Simulation summary

Formula	Symmetry	Method	Result	expt.
orthorhombic Ta6Nb5Al	#71	r2SCAN meta-GGA	absorption cross section per particle volume (C_abs/V) for a small sphere immersed in water, 400 to 700 nm 16 μm²/μm³; absorption cross section per particle volume (C_abs/V) for a small sphere immersed in water, 700 to 1350 nm 2.8 μm²/μm³	-
tetragonal V4GaGe	#123	r2SCAN meta-GGA	ΔH_f -0.31 eV/atom	-
CsAgPdF6	P312	r2SCAN meta-GGA	effective mass of electrons 9.50 m0	-
Zr5FeSn3	P63/mcm	r2SCAN meta-GGA	μ_0M_s 0.070 T; spin polarization ratio at the Fermi level -1 %	-
orthorhombic Ca2BiTaO6	#36	r2SCAN shifted to the HSE06 gap+SOC	static refractive index n(0) 1.98; clamped-ion dielectric permittivity ε(∞) 3.91; index of refraction n for 589 nm light 2.03; long-wavelength Δn 0.105; refractive-index anisotropy at 589 nm 0.119; ν_d 28	-
triclinic C30H30Er2N2O16	#2	r2SCAN+rVV10	2p-projected electron count per N site in the occupied bands 2.9; occupied N 2p band center relative to the valence band maximum -3.89 eV; 1s-projected electron count per H site in the occupied bands 0.6; occupied H 1s band center relative to the valence band maximum -5.07 eV; 5d-projected electron count per Er site in the occupied bands 1.1; occupied Er 5d band center relative to the valence band maximum -3.58 eV	-
tetragonal NbWMo	#107	r2SCAN meta-GGA	elastic modulus c11 452 GPa; elastic modulus c12 156 GPa; elastic modulus c13 159 GPa; elastic modulus c33 432 GPa; elastic modulus c44 97.8 GPa; elastic modulus c66 94.2 GPa	-
triclinic Sm3(BO3)S3	#2	r2SCAN meta-GGA	n-type DOS effective mass 1.0 m0; effective density of states for electrons at T = 300 K 2.5e+19 per cm³; splitting between the lowest and second-lowest conduction bands 0.46 eV; effective mass of holes 1.1 m0; hole DOS effective mass 1.0 m0; 300 K effective density of valence-band states N_V 2.6e+19 per cm³	-
triclinic C13H14N4O5	#2	r2SCAN+rVV10	effective mass of electrons along the crystallographic b axis 4.8 m0	-
CaPaNb2O8	I-4	r2SCAN meta-GGA	n-type DOS effective mass 11 m0; effective density of states for electrons at T = 300 K 9.7e+20 per cm³; ΔE to next CB (same spin) 0.02 eV; effective mass of holes 27 m0; hole DOS effective mass 16 m0; 300 K effective density of valence-band states N_V 1.6e+21 per cm³	-
rhombohedral Ba3BiO6	#148	r2SCAN meta-GGA	logarithmic volume derivative of the magnetic moment 0.23; B 69.8 GPa	-
tetragonal CrMn3Co4	#139	r2SCAN meta-GGA	interband ε_2 at 3 eV 21; interband ε_2 at 5 eV 7.9	-
ScPdZnGa	F-43m	r2SCAN meta-GGA	ω_p 4.84 eV; rms Fermi velocity ⟨v_F²⟩^(1/2) 6.29 ×10⁵ m/s; product of resistivity and mean free path 13.7 ×10⁻¹⁶ Ω m²	-
monoclinic C12H28Cd3N30O2	#5	r2SCAN+rVV10	modulus of rigidity 11.8 GPa; Young's modulus of elasticity 31.6 GPa; Poisson's ratio σ 0.34; density 2.38 g/cc; B 30.5 GPa; A^U 0.82	-
MgHgSe2	Cm	r2SCAN+rVV10 shifted to the HSE06 gap	static refractive index n(0) 2.54; clamped-ion dielectric permittivity ε(∞) 6.44; index of refraction n for 589 nm light 2.82; long-wavelength Δn 0.044; refractive-index anisotropy at 589 nm 0.075; direct optical absorption onset E_onset at 1 μm⁻¹ 1.59 eV	-
orthorhombic Ba3MgZn	#63	r2SCAN meta-GGA	elastic modulus c44 9.5 GPa; elastic modulus c55 8.7 GPa; elastic modulus c66 9.5 GPa	-
tetragonal Ca2RuRhGe2	#115	r2SCAN meta-GGA	unscreened Drude plasma energy 2.69 eV; smallest eigenvalue of the unscreened plasma frequency tensor 1.85 eV; position of the lowest plasmon resonance 14.25 eV; solar absorptance at zero transmittance 52 %; fraction of daylight transmitted by a 10-nm-thick film 30 %; spectral extent of optical hyperbolicity 0.00 eV	-
monoclinic Rb2UPu2Se6	#12	r2SCAN+rVV10	μ_0M_s 0.37 T	-
hexagonal La3PdPt2Sn3	#189	r2SCAN meta-GGA	ρλ along the worst axis 50.8 ×10⁻¹⁶ Ω m²	-
orthorhombic Rb2Hg3Se4	#72	r2SCAN+rVV10	average partial charge on rubidium by Bader partitioning 0.82 e; average partial charge on mercury by Bader partitioning 0.37 e; average partial charge on selenium by Bader partitioning -0.68 e	-
monoclinic Cs2ThBr4F2	#12	r2SCAN+rVV10	effective mass of electrons along the crystallographic b axis 1.7 m0; electron effective mass m_e* at 18° to [10−1] 2.0 m0; electron effective mass m_e* at 20° to [101] 15 m0	-
monoclinic C10H18CdN4O8	#12	HSE06 hybrid DFT	calculated electronic band gap 5.44 eV	-
monoclinic La2PtGa2	#12	r2SCAN meta-GGA	distance between nearest gallium atoms 2.44 Å; Pt–Ga nearest-neighbor distance 2.58 Å; La–Pt nearest-neighbor distance 3.10 Å	-
tetragonal TiVZn4	#123	r2SCAN meta-GGA	distance between nearest zinc atoms 2.65 Å; V–Zn nearest-neighbor distance 2.69 Å; distance between nearest titanium atoms 2.75 Å	-
monoclinic CuAu3ZnGa	#11	r2SCAN meta-GGA	cell volume per atom 15.8 A^3/atom	-
monoclinic Zr2Fe2Ni5	#12	r2SCAN meta-GGA	cell volume per atom 13.1 A^3/atom	-
monoclinic BiMnWO6	#9	r2SCAN+U	elastic modulus c44 49.2 GPa; elastic modulus c55 55.7 GPa; elastic modulus c66 66.9 GPa; elastic modulus c15 -27.4 GPa; elastic modulus c25 12.1 GPa; elastic modulus c35 -5.3 GPa	-
tetragonal Sr2Co2O5	#123	r2SCAN+U	max. atomic-sphere spin moment m_s 2.82 μB	SrCoO2.5 (Ima2): ordered moment 3.12 μB (for Co, give or take 0.13, the larger of two, on the octahedral site, at 10 K, by neutron diffraction, on a powder)
orthorhombic CaLaPdZn	#38	r2SCAN meta-GGA	elastic modulus c44 17.5 GPa; elastic modulus c55 23.1 GPa; elastic modulus c66 23.0 GPa	-
tetragonal NbMn12	#119	r2SCAN meta-GGA	4d-projected electron count per Nb site in the occupied bands 4.6; barycentre of the filled part of the Nb 4d band referenced to the Fermi energy -1.46 eV; 3d-projected electron count per Mn site in the occupied bands 5.6; barycentre of the filled part of the Mn 3d band referenced to the Fermi energy -3.14 eV	-
MgV4Ru5	P4/mmm	r2SCAN meta-GGA	absorption cross section per particle volume (C_abs/V) for a small sphere immersed in water, 400 to 700 nm 6.8 μm²/μm³; absorption cross section per particle volume (C_abs/V) for a small sphere immersed in water, 700 to 1350 nm 2.8 μm²/μm³	-
orthorhombic RbNaNiP2	#63	r2SCAN shifted to the HSE06 gap	calculated excess of the optical onset over the energy gap 0.18 eV; direct optical absorption onset E_onset at 10 μm⁻¹ 2.28 eV	-